Calculated properties

Pd3NiGeSi3 (Pm, No. 6) | optB88-vdW | volume 15 Å³/atom
KSnAs (P63mc) | r²SCAN | lattice constant a 4.138 Å | lattice constant c 12.81 Å | density 4.067 g/cm³ | mean distance to the nearest neighbour 2.921 Å; vs experiment: a = 4.103, c = 12.845 Å
W2S3Se, sheet | LDA (remark: doubtful) | electron affinity 3.7 eV
MgSnO3 (magnesium tin oxide) (R-3, No. 148), R-3 chemical order, 62% hetero-pairs | GGA-PBEsol | density 5.471 g/cm³ | mean distance to the nearest neighbour 2.003 Å | lattice constant a 5.318 Å | lattice constant c 28.41 Å